Calculated properties

## wurtzite-derived N3PZn2, uniaxial strain ε = +1.2% along [100]
PET-OMAD-S (machine-learned potential) results
mean atomic volume: 10.5 A^3/atom

## Ga7P2As3Sb2 [Cm], at 2 GPa
r²SCAN-L results
mean atomic volume: 23.1 A^3/atom

## Au2HgS2Se2Si [Fmm2]
r2SCAN results
mean atomic volume: 23.8 A^3/atom

## BaCaO8Y2 [Cm]
MACE-MPA-0 (machine-learned potential) results
mean atomic volume: 15.6 A^3/atom

## CsCuBr3 (cesium tribromocuprate(II)) [I4/mmm], uniaxial strain ε = +2.4% along [001]
MACE-MPA-0 (machine-learned potential) results
mean atomic volume: 33.6 A^3/atom
experiment: unstrained CsCuBr3 (C2221): volume = 30.98 Å³/atom (diffraction)

## Hg2MgO3 [Cmc21]
r2SCAN results
mean atomic volume: 15.5 A^3/atom

## orthorhombic perovskite calcium zirconium trioxide, uniaxial strain ε = +0.8% along [010]
PET-OMAD-S (machine-learned potential) results
mean atomic volume: 12.8 A^3/atom
experiment: unstrained CaZrO3 (Pnma): volume = 12.87 Å³/atom (diffraction)

## CrB-type scandium monosilicide
WC results
mean atomic volume: 17.7 A^3/atom